Within GGA-PBEsol, a (11-20)-oriented surface of CdHgSTe (P3m1, trigonal) (thickness t = 4.5 Å) is found to have a calculated min. direct gap of 1.884 eV. A 2D sheet of alpha-Cl2Mg (2-layer slab) was studied in PBE+D3(BJ), where its calculated min. direct gap equals 5.973 eV. When bulk Cl2Mg (R-3m) is measured, the band gap is 9.2 eV. A (10-10)-oriented surface of AlN (thickness t = 10.8 Å) was studied in GGA-PBE, where its calculated min. direct gap equals 2.697 eV. When bulk AlN (wurtzite, P63mc) is measured, the band gap is 6.28 eV (300 K). Within HSE06@PBE, a sheet of WMoS4 (Pm) (1 layer) is found to have a calculated min. direct gap of 2.355 eV. Experimentally, bulk WMoS4 (alloy, P63/mmc) has a smallest direct gap of 1.92 eV (80 K, reflectance). Within GLLB-SC, a 2D sheet of 1T-PtS2 (4-layer slab) is found to have a calculated min. direct gap of 1.290 eV. Within HSE06@PBE, a sheet of WMoS2Se2 (Cm) (1 layer) is found to have a calculated min. direct gap of 2.148 eV. Measurements on WMoS2Se2 (alloy, P63/mmc) find an optical gap of 1.74 eV (nanostructure, UV-Vis absorbance). Within HSE, B2NP (R3m, rhombohedral) is found to have a calculated min. direct gap of 2.320 eV. A (11-20)-oriented surface of S3Se2Zn5 (R3m, rhombohedral) (thickness t = 3.9 Å) was studied in GGA-PBEsol, where its calculated min. direct gap equals 2.801 eV. Within revTPSS, a 2D sheet of beta-InSe (3-layer slab) is found to have a calculated min. direct gap of 1.016 eV. In experiments on InSe (P63/mmc), the band gap is 1.34 eV (as the energy of the lowest free exciton, at 17 K, by optical absorption, on a single crystal). Within GGA-PBE, a (11-20)-oriented surface of GeSSn2Te2 (P3m1, trigonal) (thickness t = 4.2 Å) is found to have a calculated min. direct gap of 1.116 eV. Within HSE06@PBE, a 2D sheet of BiGeSbTe4 (Pm, monoclinic) (1L nanosheet) is found to have a calculated min. direct gap of 0.931 eV. Experimentally, bulk BiGeSbTe4 (trigonal, R-3m) has a band gap of 0.2 eV. Within GGA-PBEsol, a (010)-oriented surface of AlN4Sc3 (C2/m, monoclinic) (thickness t = 7.7 Å) is found to have a calculated min. direct gap of 0.568 eV. Within r²SCAN+D3(BJ), a (11-20)-oriented surface of N2SiZn (P3m1, trigonal) (thickness t = 4.6 Å) is found to have a calculated min. direct gap of 1.463 eV. Within DFT-LDA, delafossite CuLaO2 is found to have a calculated min. direct gap of 2.437 eV. Within r²SCAN+rVV10, Br2GeI2Sn (P2/m, monoclinic) is found to have a calculated min. direct gap of 1.911 eV. A (010)-oriented surface of AlAs2Ga2Sb (Imm2, orthorhombic) (thickness t = 8.3 Å) was studied in HSE, where its calculated min. direct gap equals 1.709 eV. A (11-20)-oriented surface of SSeSn2 (R-3m, rhombohedral) (thickness t = 4.1 Å) was studied in optB88-vdW, where its calculated min. direct gap equals 1.490 eV. Within r²SCAN, a (11-20)-oriented surface of Al2BInSb4 (R3m, rhombohedral) (thickness t = 10.5 Å) is found to have a calculated min. direct gap of 0.636 eV. A (010)-oriented surface of Sb4SeTe5 (Cm, monoclinic) (thickness t = 6.3 Å) was studied in GGA-PBE, where its calculated min. direct gap equals 0.522 eV. Within GGA-PBE, a (100)-oriented surface of As2Ga3Sb (I-4m2, tetragonal) (thickness t = 10.3 Å) is found to have a calculated min. direct gap of 0.583 eV. Hf2N2O (C2/m) was studied in PBE0+D3(BJ), where its calculated min. direct gap equals 4.107 eV. AlGaInSb3 (Imm2, orthorhombic) was studied in HSE06@PBE, where its calculated min. direct gap equals 0.877 eV. Within GGA-PBEsol, a (110)-oriented surface of Pb5SSe4 (I4/mmm, tetragonal) (thickness t = 9.1 Å) is found to have a calculated min. direct gap of 0.675 eV. Within GGA-PBE, a (110)-oriented surface of fcc H3La (thickness t = 5.8 Å) is found to have a calculated min. direct gap of 0.808 eV. In the lab, bulk H3La (Fm-3m) shows an optical gap of 1.87 eV. Within HSE06@PBE, a 2D sheet of SeZn (P4/nmm, tetragonal) (2-layer slab) is found to have a calculated min. direct gap of 2.970 eV. In the lab, bulk SeZn (F-43m) shows a band gap of 2.82 eV. Within GGA-PBEsol, a (11-20)-oriented surface of In2PSb (R3m, rhombohedral) (thickness t = 6.6 Å) is found to have a calculated min. direct gap of 0.532 eV. Na2TaNbO6 (R-3) was studied in HSE06@PBE, where its calculated min. direct gap equals 4.110 eV. A (11-20)-oriented surface of CuPt-ordered AsGa2P (R3m, rhombohedral) (thickness t = 8.0 Å) was studied in r²SCAN, where its calculated min. direct gap equals 1.206 eV. Measurements on GaP0.5As0.5 (alloy, F-43m) find a smallest direct gap of 2.04 eV (polycrystal, 1e+17 carriers per cm³, 300 K, electroreflectance). Within GGA-PBE, a (010)-oriented film of InN6Sc2Y3 (thickness ≈ 7 Å, indexed as {110} in the underlying tetragonal cell, La substituted for the outermost Y) is found to have a calculated min. direct gap of 0.384 eV. BiSbSe2Te (C2/m, monoclinic) was studied in PBE+D3(BJ), where its calculated min. direct gap equals 0.253 eV. Experiment gives BiSbSe2Te (tetradymite solid solution, R-3m) a band gap of 0.3 eV (77 K, scanning tunneling spectroscopy). A (100)-oriented surface of CuLaOSe (P4/nmm, tetragonal) (thickness t = 6.0 Å) was studied in HSE, where its calculated min. direct gap equals 1.872 eV. When bulk CuLaOSe (P4/nmm) is measured, the band gap is 2.8 eV (powder, diffuse reflectance absorption edge). Within PBE0@PBE, a (0001)-oriented surface of beta-Ge3N4 (P63/m, hexagonal) (thickness t = 7.7 Å) is found to have a calculated min. direct gap of 2.799 eV.